{"formula": "In6NSb3As2", "sg": "Cm", "xc": "r2SCAN", "volume per atom [Å3/atom]": 28.9}
{"formula": "Au3SnBiSb", "sg": "Cmcm", "xc": "PET-OMAD-S (machine-learned potential)", "volume per atom [Å3/atom]": 23.5}
{"formula": "ZrNbTe4", "sg": "C2/m", "xc": "rVV10", "volume per atom [Å3/atom]": 29.4}
{"formula": "MnFe2Pt4Ni4", "sg": "Immm", "xc": "PBEsol", "volume per atom [Å3/atom]": 12.6}
{"formula": "MgTa2O6", "sg": "C2/m", "xc": "PBEsol", "volume per atom [Å3/atom]": 12.3, "measured": "MgTa2O6 (P42/mnm): volume 11.38 Å³/atom (diffraction)"}
{"formula": "Al4CO4", "sg": "Cmc21", "xc": "r2SCAN", "volume per atom [Å3/atom]": 12.4, "measured": "volume 12.46 Å³/atom (diffraction)"}
{"formula": "Rb2Hg3Sn2S8", "sg": "P-1", "xc": "HISS+SOC", "volume per atom [Å3/atom]": 30.1}
{"formula": "hexagonal Ho2O3", "xc": "r2SCAN", "remark": "not the ground state", "volume per atom [Å3/atom]": 13.4, "measured": "Ho2O3 (Ia-3): volume 14.91 Å³/atom (diffraction)"}
{"formula": "Al5GaN2As4", "sg": "Cm", "xc": "PET-OMAD-S (machine-learned potential)", "volume per atom [Å3/atom]": 18.2}
{"formula": "Ti4Ga3", "sg": "Cmmm", "xc": "HSE06", "volume per atom [Å3/atom]": 15.6}
{"formula": "Sc3MnNi2", "sg": "P4/mmm", "xc": "MACE-MPA-0 (machine-learned potential)", "volume per atom [Å3/atom]": 16.4}
{"formula": "TaWN", "sg": "P4/nmm", "xc": "SCAN+rVV10", "volume per atom [Å3/atom]": 12.3}
{"formula": "UVC2", "sg": "Pnma", "xc": "r2SCAN", "volume per atom [Å3/atom]": 11.9}
{"formula": "Ga2AlInAs3Sb", "sg": "Cm", "xc": "PET-MAD-S 1.6 (machine-learned potential)", "volume per atom [Å3/atom]": 25.7}
{"formula": "Sn3Se2S4", "sg": "P-1", "xc": "rev-vdW-DF2", "volume per atom [Å3/atom]": 24.2}
{"formula": "SrZn2AlSi", "sg": "C2", "xc": "r2SCAN", "volume per atom [Å3/atom]": 19.6}
{"formula": "PdNi2RhO6", "sg": "R3", "xc": "PET-OMat-S (machine-learned potential)", "volume per atom [Å3/atom]": 10.5}
{"formula": "ScMo5", "sg": "Cmmm", "xc": "PBEsol", "volume per atom [Å3/atom]": 15.8}
{"formula": "In2AlPSb2", "sg": "I-4m2", "xc": "r2SCAN+D4", "volume per atom [Å3/atom]": 29.6}
{"formula": "Hf2BN", "sg": "P21/m", "xc": "PET-OMat-S (machine-learned potential)", "volume per atom [Å3/atom]": 12.3}
{"formula": "SnGe4Si", "sg": "Cm", "xc": "MACE-MPA-0 (machine-learned potential)", "volume per atom [Å3/atom]": 24.5}
{"formula": "TiVO4", "sg": "Pmma", "xc": "r2SCAN", "volume per atom [Å3/atom]": 11.2}
{"formula": "Co4GaAl3", "sg": "Pmmm", "xc": "r2SCAN", "volume per atom [Å3/atom]": 11.3}
{"formula": "Ti2PtS4Se2", "sg": "Cm", "xc": "HSE06+D3", "volume per atom [Å3/atom]": 20.2}